Computed values

When Se_i× in orthorhombic Ga2Se3 (45-atom cell) is calculated with DFT-r2SCAN, the computed largest gap near E_F is 0.515 eV and the computed E_LUMO − E_HOMO is 0.515 eV. In experiments on undoped Ga2Se3 (phase not stated), the band gap is 2.0 eV.
We ran HSEsol on Ti_Mg in rock-salt MgSe (Fm-3m) (1 in 16) (remark: doubtful: the run may have ended in a false, metastable or unconverged electronic or spin state) and found that its computed largest gap near E_F is 1.216 eV and its computed E_LUMO − E_HOMO is 0.773 eV. Experiment gives undoped MgSe (zinc blende, F-43m) a band gap of 4.05 eV (300 K).
We ran PBE0 on a neutral N vacancy (5-fold site) in Mg3MnN3 (Cmcm) (28-atom cell) and found that its computed largest gap near E_F is 1.272 eV, its computed E_LUMO − E_HOMO is 1.272 eV, its M_tot per cell is 1 μB and its maximum spin magnetic moment on a single atom is 3.314 μB.
We ran PBE0 on pyrite-type PtP2 and found that its computed largest gap near E_F is 2.455 eV and its computed E_LUMO − E_HOMO is 2.455 eV.
We ran DFT-HSE06 on chalcopyrite AlCuTe2 and found that its computed largest gap near E_F is 2.183 eV and its computed E_LUMO − E_HOMO is 2.183 eV. Measurements on AlCuTe2 (I-42d) find a band gap of 2.06 eV (approximate).
We ran PBE0 on α-cristobalite SiO2 (P4_12_12) and found that its computed largest gap near E_F is 8.278 eV and its computed E_LUMO − E_HOMO is 8.278 eV. As measured, SiO2 (amorphous) has a band gap of 8.9 eV (approximate).
When a neutral Ga vacancy (site 1 of 2) in InGa2Al4N7 (R3m) (42-atom cell) is calculated with r²SCAN+D4, the computed largest gap near E_F is 0.709 eV and the computed E_LUMO − E_HOMO is 0.467 eV.
When Au_Al in double perovskite NbAlSr2O6 (1 in 4) is calculated with DFT-HSE06, the computed largest gap near E_F is 1.616 eV and the computed E_LUMO − E_HOMO is 0.000 eV.
We ran DFT-HSE06 on a neutral O interstitial in Sr2Sb2O2S3 (C2/m) (27-atom cell) and found that its computed largest gap near E_F is 2.088 eV and its computed E_LUMO − E_HOMO is 2.088 eV. Experimentally, undoped Sr2Sb2O2S3 (P21/c) has a band gap of 2.44 eV (powder, diffuse reflectance).
We ran TPSSh on Mn_Fe in FeCuCl3Br (P1) (1 in 4) and found that its computed largest gap near E_F is 0.748 eV, its M_tot per cell is 1 μB and its maximum spin magnetic moment on a single atom is 4.223 μB.
We ran TASK on Se_As in IrAsTe (P2_13) (1 in 8) and found that its computed largest gap near E_F is 1.014 eV and its computed E_LUMO − E_HOMO is 0.000 eV.
When Al_As× (site 1 of 5) in Al2GaIn2As5 (Imm2) (30-atom cell) is calculated with DFT-HSE06, the computed largest gap near E_F is 0.390 eV, the computed E_LUMO − E_HOMO is 0.000 eV, the M_tot per cell is 2 μB and the maximum spin magnetic moment on a single atom is 0.289 μB.
When Tl_Sn in SnCd3Se4 (I-42m) (1 in 4) is calculated with DFT-HSE06, the computed largest gap near E_F is 1.076 eV and the computed E_LUMO − E_HOMO is 0.000 eV.
When CdHgMgTe3 (P3m1) is calculated with PBE0, the computed largest gap near E_F is 1.671 eV and the computed E_LUMO − E_HOMO is 1.671 eV.
When Cl substituting for O in Cs3TeO3F3 (R3) (1 in 9) is calculated with DFT-HSE06, the computed largest gap near E_F is 2.086 eV, the computed E_LUMO − E_HOMO is 1.696 eV, the M_tot per cell is 1 μB and the maximum spin magnetic moment on a single atom is 0.161 μB.
We ran DFT-PBEsol on S_O (site 1 of 3) in SnSr2O4 (P4_2/ncm) (1 in 16) and found that its computed largest gap near E_F is 2.145 eV and its computed E_LUMO − E_HOMO is 2.145 eV. In the lab, undoped SnSr2O4 (Cmce) shows an optical gap of 4.6 eV (roughly, at an unstated temperature, by optical absorption).
When Ni substituting for Ge in α-cristobalite GeO2 (P41212) (1 in 8) is calculated with CAM-B3LYP, the computed largest gap near E_F is 4.762 eV, the computed E_LUMO − E_HOMO is 4.762 eV, the M_tot per cell is 4 μB and the maximum spin magnetic moment on a single atom is 2.227 μB. As measured, undoped GeO2 (rutile, P42/mnm) has a band gap of 4.68 eV.
When KCs3Cl4 (Cmmm) is calculated with DFT (LDA), the computed largest gap near E_F is 4.726 eV and the computed E_LUMO − E_HOMO is 4.726 eV.
We ran r²SCAN50 on As_Sb× (site 1 of 2) in Ga2In2AsSb3 (Amm2) (32-atom cell) and found that its computed largest gap near E_F is 1.723 eV and its computed E_LUMO − E_HOMO is 1.723 eV.
We ran DFT-HSE06 on Al_Zn in Zn4CsP3 (P4/mmm) (1 in 16) and found that its computed largest gap near E_F is 0.403 eV and its computed E_LUMO − E_HOMO is 0.000 eV.
We ran HSE12 on KNa2PO3S (Cm) and found that its computed largest gap near E_F is 5.819 eV and its computed E_LUMO − E_HOMO is 5.819 eV.
When Si_Al in AlGaHgTe4 (I-4) (1 in 5) is calculated with DFT-r2SCAN, the computed largest gap near E_F is 1.219 eV and the computed E_LUMO − E_HOMO is 0.000 eV.
When C_N (site 2 of 2) in Ti2HfMg3N6 (C2/m) (1 in 18) is calculated with DFT-HSE06, the computed largest gap near E_F is 1.320 eV and the computed E_LUMO − E_HOMO is 0.000 eV.
When AlIn2As3 (C222_1) is calculated with DFT-HSE06, the computed largest gap near E_F is 1.159 eV and the computed E_LUMO − E_HOMO is 1.159 eV.
When Cd substituting for Mg in Mg4P6N12S (I-43m) (1 in 8) is calculated with DFT-r2SCAN, the computed largest gap near E_F is 4.922 eV and the computed E_LUMO − E_HOMO is 4.922 eV.
When hexagonal La2O3 (P-3m1) is calculated with LC-ωPBE, the computed largest gap near E_F is 10.67 eV and the computed E_LUMO − E_HOMO is 10.67 eV. When it is measured, the band gap is 5.5 eV.
When C_N (site 3 of 7) in Sc4Y3N7 (Imm2) (1 in 14) is calculated with DFT-HSE06, the computed largest gap near E_F is 0.513 eV and the computed E_LUMO − E_HOMO is 0.000 eV.
When As_P× (site 3 of 3) in AlGa6P3As4 (Imm2) (28-atom cell) is calculated with DFT-HSE06, the computed largest gap near E_F is 2.002 eV and the computed E_LUMO − E_HOMO is 2.002 eV.
When Cd_Tl (site 1 of 2) in Tl6SBr4 (P4/mnc) (1 in 24) is calculated with HISS, the computed largest gap near E_F is 1.025 eV, the computed E_LUMO − E_HOMO is 1.021 eV, the M_tot per cell is 1 μB and the maximum spin magnetic moment on a single atom is 0.239 μB.
We ran DFT-HSE06 on Sn substituting for In in YScInN3 (Pmmn) (1 in 8) and found that its computed largest gap near E_F is 2.166 eV and its computed E_LUMO − E_HOMO is 0.000 eV.
When Sn_Ge× in SnGe4SiN8 (F-43m) (28-atom cell) is calculated with DFT-HSE06, the computed largest gap near E_F is 3.053 eV and the computed E_LUMO − E_HOMO is 3.053 eV.
We ran TPSSh on V_Ga× (site 3 of 3) in Al5Ga3P8 (R3m) (48-atom cell) (remark: doubtful) and found that its computed largest gap near E_F is 0.678 eV, its M_tot per cell is 0.000 μB and its maximum spin magnetic moment on a single atom is 0.276 μB.